Computed values

Within vdW-DF-cx, a (010)-oriented surface of orthorhombic AgCu6 [Immm, #71] (3.5 Å thick film) is found to have a calculated band gap of 0.0 eV.
Within PBEsol, a (110)-oriented surface of tetragonal FeNi5 [P4/mmm, #123] (6.9 Å thick film) is found to have a calculated band gap of 0.0 eV.
Within HISS, a (11-20) film of CrFrSe2 (with a thickness of about 8 Å, orientation given in the ordered crystal's own axes) is found to have a calculated band gap of 1.5 eV.
Sc3AgIn2 [P-3m1] was studied in LDA, where its calculated band gap equals 0.0 eV.
triclinic Be3Cd2MgSe6 [P1, #1] was studied in TPSSh, where its calculated band gap equals 2.9 eV.
Within r2SCAN+D3(BJ)-ATM, a sheet of InGaSeTe [P3m1] (1 layer) is found to have a calculated band gap of 0.8 eV.
A (11-20)-oriented surface of rhombohedral AsLa2P [R-3m, #166] (8.5 Å thick film) was studied in HSE06, where its calculated band gap equals 0.7 eV.
Within r2SCAN+SOC, tetragonal Ba3Mg2 [P4/mmm, #123] is found to have a calculated band gap of 0.0 eV.
Within r²SCAN, a (11-20) film of Ag3Al (with a thickness of about 9 Å) is found to have a calculated band gap of 0.0 eV.
Within HSE06, tetragonal Al5CoTi [P4/mmm, #123] is found to have a calculated band gap of 0.0 eV.
Within PBEsol, Sr4In2Au6Sn7Ge [I-42m] is found to have a calculated band gap of 0.0 eV.
Within LDA, tetragonal Cu2Se4W [P-42m, #111] is found to have a calculated band gap of 0.8 eV.
The (110) surface of GdCu [Pm-3m] (14.6 Å film) was studied in HSE06, where its calculated band gap equals 0.0 eV.
Within PBEsol, tetragonal SnTaTi2 [P4/mmm, #123] is found to have a calculated band gap of 0.0 eV.
A (110)-oriented surface of orthorhombic AlAs3In2 [C2221, #20] (16.9 Å thick film) was studied in HSE06, where its calculated band gap equals 1.4 eV.
Within BEEF-vdW, a (100) film of Au2BaInSn (t ≈ 9 Å, outermost Au atoms replaced with Pt) is found to have a calculated band gap of 0.0 eV.
The (11-20) surface of CaCuSb [P63/mmc] (6.6 Å film) was studied in HSE06, where its calculated band gap equals 1.1 eV.
Within r2SCAN+SOC, the (100) surface of SrPtZn [P4/nmm] (4.3 Å film) is found to have a calculated band gap of 0.0 eV.
The (100) surface of BaMgBiF [P4/nmm] (13.9 Å film) was studied in HISS+SOC, where its calculated band gap equals 1.2 eV. In experiments on bulk BaMgBiF (LaOAgS-type (1111) tetragonal, P4/nmm), the band gap is 0.9 eV (powder, diffuse reflectance).
A (010) film of O6SrTa2 (film thickness ~8 Å, plane indexed on the ordered lattice, Sb replacing the outermost Ta atoms) was studied in HSE06, where its calculated band gap equals 4.2 eV.
The (110) surface of MgTaIrZn [F-43m] (13.3 Å film) was studied in r²SCAN, where its calculated band gap equals 0.0 eV.
Within HSE06, the (110) surface of TiTaMoRh [F-43m] (4.4 Å film) is found to have a calculated band gap of 0.0 eV.
A (010)-oriented surface of orthorhombic Al3CuRu2 [Cmmm, #65] (12.5 Å thick film) was studied in HSE06, where its calculated band gap equals 0.0 eV.
Pb3CdTe4 [Cmmm] was studied in HSE06 (remark: doubtful: so small a gap may close between the k-points), where its calculated band gap equals 0.1 eV.
A (010) film of CaInBr3 (about 14 Å thick, with Tl for the outermost In) was studied in HISS+SOC, where its calculated band gap equals 3.3 eV.
Within LDA (VWN), a (0001) film of Ag3Sn (t ≈ 7 Å, outermost Sn atoms replaced with In) is found to have a calculated band gap of 0.0 eV.
Within PBEsol+DMFT, rhombohedral AlCu3Ni [R3m, #160] is found to have a calculated band gap of 0.0 eV.
Within HSE03, a (101) film of Cu4Ni2Y (film thickness ~8 Å, plane indexed on the ordered lattice, Ag replacing the outermost Cu atoms) is found to have a calculated band gap of 0.0 eV.
Within HISS, a (10-10)-oriented surface of hexagonal Co3SiTi2 [P63/mmc, #194] (8.3 Å thick film) is found to have a calculated band gap of 0.0 eV.
Within MS-PBEl, TiVS4 [I41md] is found to have a calculated band gap of 0.0 eV.
A (001)-oriented surface of tetragonal PPd4 [I41/a, #88] (8.3 Å thick film) was studied in HSE06, where its calculated band gap equals 0.0 eV.
A (100)-oriented surface of tetragonal IrMgPtTi [I-4m2, #119] (8.3 Å thick film) was studied in HSE06, where its calculated band gap equals 0.0 eV.